First-principles data

Task: estimate the B3LYP result for c-boron nitride.
Answer: theoretical direct band gap 10.97 eV
Measurements on BN (hexagonal (layered), P63/mmc) find a smallest direct gap of 6.42 eV (film, 300 K, photocurrent excitation spectroscopy).